Q: What does HSE06 give for Ge5Sn (Imm2)?
A: The cell volume per atom is 24.8 A^3/atom.

Task: estimate the HSE06 result for Zn3InSnSe2 (R-3m, no. 166).
Answer: cell volume per atom 20.8 A^3/atom

Q: What does HSE06 give for Au2HgSiTe4 (I-42m)?
A: The cell volume per atom is 30.9 A^3/atom.

Task: estimate the r2SCAN result for Ga3AlAs2Sb2 (R3m, no. 160) ([1-100] axis strained uniaxially by -2%).
Answer: cell volume per atom 25.7 A^3/atom

Task: estimate the EAM (force field) result for Ta2Pd (P4/nmm, no. 129).
Answer: cell volume per atom 17.4 A^3/atom

Task: estimate the r²SCAN+D3(BJ) result for L12 Au3Cu.
Answer: cell volume per atom 16.1 A^3/atom
Experiment gives it a volume of 17.07 Å³/atom (diffraction).

Task: estimate the HSE06 result for MgPd5 (Cmmm, no. 65) ((001)-plane biaxial strain: +1.2%).
Answer: cell volume per atom 15.2 A^3/atom

Q: What does PBEsol give for B4 MgSe ((10-10)-plane biaxial strain: -1.5%)?
A: The cell volume per atom is 25.8 A^3/atom.